Computed values

GeO$_2$ (germanium dioxide) (Cc) by PBE => atomic volume 16.9 A^3/atom; vs experiment: GeO2 (P42/mnm): volume 9.23 Å³/atom (diffraction)
α-sodium disulfide by PET-OMAD-S (machine-learned potential) => atomic volume 22.2 A^3/atom; vs experiment: NaS (R-3m): volume 26.23 Å³/atom (diffraction)
Ba$_3$AsPO$_8$ (R3m) by PBE => calculated direct band gap 4.328 eV
GeGa$_2$Se$_2$Te$_2$ (I$\bar{4}$m2) by SevenNet-0 (machine-learned potential) (remark: without LO-TO splitting) => maximum zone-center phonon frequency (no LO-TO splitting) 174 1/cm
Mn$_2$FePdNi$_{12}$ (Pmmm) by PBEsol => volumetric mass density 9.258 g/cm³, average nearest-neighbor distance ⟨d$_{NN}$⟩ 2.463 Å, lattice parameter a 3.506 Å, b-axis lattice constant 7.060 Å, unit cell dimension c 7.076 Å, average Pd-site bond length (12 nearest neighbors) 2.527 Å
RuNiSi$_2$ (P4/mmm), pressure: 3 GPa by PW91 => density of electronic states g(E) within roughly 0.2 eV on either side of the Fermi level 0.329 states/eV per atom, average electron speed at the Fermi level 4.873 10⁵ m/s
B2 ScCu (Pm-3m) by PBEsol => volumetric mass density 5.435 g/cm³, average nearest-neighbor distance ⟨d$_{NN}$⟩ 2.782 Å, lattice parameter a 3.212 Å, average Sc-site bond length (8 nearest neighbors) 2.782 Å; vs experiment: a = 3.257 Å (experimental lattice constant quoted from earlier work)
CsCl-type lithium bromide by PET-OMAD-S+D3(BJ) (machine-learned potential) => total energy with respect to the NaCl-type structure 280.5 meV per atom
InHF$_2$ (P4/mmm), at the lattice parameters of ScHF$_2$ by PBE => electron effective mass m* 0.30 m₀
TaVSi$_4$ (P2) by PBEsol => density of electronic states g(E) within roughly 0.4 eV on either side of the Fermi level 0.379 states/eV per atom
Ba$_2$N (dibarium nitride) (R$\bar{3}$m), pressure: 1 GPa by PBE => lattice parameter a 3.973 Å, unit cell dimension c 22.20 Å, volumetric mass density 4.737 g/cm³, average nearest-neighbor distance ⟨d$_{NN}$⟩ 2.736 Å, shortest Ba–X distance (X in the first shell) 2.736 Å, longest Ba–X distance (X = first-shell neighbor) 2.736 Å; vs experiment: Ba2N (R-3m) at ambient pressure: a = 4.029, c = 22.425 Å (293 K, diffraction)
TlLiTi$_4$O$_8$ (F$\bar{4}$3m) by RPBE => magnetization M 0.07 μB per atom
Pb$_2$BiTaO$_6$ (P4/mmm) by PBEsol => density of electronic states g(E) within roughly 0.2 eV on either side of the Fermi level 0.167 states/eV per atom
PdHf$_2$ (Fm$\bar{3}$m) by PBEsol => calculated band-gap energy 0.00 eV
MoTe$_2$ (molybdenum ditelluride), 2D sheet, uniaxial ΔL/L$_0$ = +4.5% along the in-plane direction orthogonal to a shortest lattice vector by PW91 => ionization energy 4.97 eV
Sn$_4$S$_5$Se$_3$ (Cm), ordering with Cm symmetry, 50% of pairs unlike by PBEsol0 (remark: doubtful: it includes the strain energy of another functional's geometry) => relative energy taking the Cm atomic ordering with 33% unlike-species pairs as zero -5.055 meV per atom
Ta3NbC4 (P-6m2) by MACE-MPA-0 (machine-learned potential) (remark: without LO-TO splitting) => maximum zone-center phonon frequency (no LO-TO splitting) 541 1/cm
KScNb2O6 (P4/mmm), at 5 GPa by PBE => density of electronic states g(E) within roughly 0.2 eV on either side of the Fermi level 0.492 states/eV per atom
BiSbSeTe$_2$, 2D sheet, uniaxial ΔL/L$_0$ = +4.5% along the in-plane direction orthogonal to a shortest lattice vector by PW91 => electron effective mass m* 0.10 m₀
ordered Ba₀.₅Sr₀.₅HfO₃ (P4/mmm), +2% biaxial strain in the (100) plane, other dimensions held by PBEsol => avg. in-plane stress (+ = tension) 7.774 GPa
BaSrZr$_2$O$_6$ (P4/mmm), (001) biaxial strain, ε = +2% by rigid-ion Morse (force field) => atomic volume 15.1 A^3/atom
PtSi (platinum silicide) (F$\bar{4}$3m), pressure: 12 GPa by LDA => density of electronic states g(E) within roughly 0.2 eV on either side of the Fermi level 0.377 states/eV per atom, average electron speed at the Fermi level 9.914 10⁵ m/s, ΔH relative to Pnma 731.8 meV per atom
CdInAlTe$_4$, 2D sheet by PBE => ionization energy 4.50 eV
rock-salt tin antimonide by PET-MAD-S 1.6 (machine-learned potential) => B$_0$ 57 GPa